Simulation summary

Within PET-OMat-S (machine-learned potential), LaCsSi₄ in #47 (remark: without LO-TO splitting) is found to have a highest phonon wavenumber at q = 0 (without LO–TO splitting) of 458 cm-1.
When MnSb (P63/mmc) is measured, the volume is 21.26 Å³/atom (diffraction). NiAs-type manganese monoantimonide was studied in DFT (PBE), where its volume per atom equals 20 Å3/atom.
Within DFT (LDA), NbTaP₂ in #44 (remark: without LO-TO splitting) is found to have a highest phonon wavenumber at q = 0 (without LO–TO splitting) of 411 cm-1.
W₂Se₃Te in #44 was studied in PBE+D3(BJ), where its calculated band gap E_g equals 0.8 eV.
Within PW91, HgCd₅Te₆ in #12 (at 4 GPa) (remark: doubtful) is found to have a near-Fermi-level density of states (DOS, window half-width ≈ 0.4 eV) of 0.298 states/eV per atom.
Al₂GaInSb₄ in #115 was studied in DFT (r2SCAN) (remark: doubtful), where its static dielectric constant κ equals 14.
Within DFT (PBE), orthorhombic MnNiGe in Pnma (+2.4% uniaxial strain along [010]) (remark: doubtful) is found to have an average transverse strain of -0.998 %.
Within RPBE+D3, NaS₂ (disodium tetrasulfide) in #194 is found to have a near-Fermi-level density of states (DOS, window half-width ≈ 0.2 eV) of 1.024 states/eV per atom and an energy difference ΔE with respect to the I-42d phase of 937.6 meV atom⁻¹.
Within DFT (LDA), Ge₃C in #12 (+2% biaxial strain in the (010) plane, other dimensions held) is found to have a calculated band gap E_g of 0.0 eV.
HfZrO₄ in #14 (-2.25% uniaxial strain along [001]) was studied in optB88-vdW, where its calculated E_g (direct) equals 3.681 eV.
Within DFT (LDA), ZrSiO4 in Cmmm is found to have a calculated E_g (direct) of 1.281 eV.
Within PBEsol+D3, 2H-SnS2 in P-3m1 (+1.6% biaxial strain in the (0001) plane) is found to have a direction-averaged hole mass m_h (harmonic mean) of 0.394 mₑ, an energy relative to the unstrained structure of 4.982 meV atom⁻¹ and an average in-plane stress (tensile positive) of 2.283 GPa.